alpha-AgCuPO4: theory against experiment

Volume
- measured: 11.65 Å³/atom (293 K, diffraction)
- calculated, r²SCAN+rVV10: 11.4 Å³/atom
- calculated, r2SCAN meta-GGA: 11.7 Å³/atom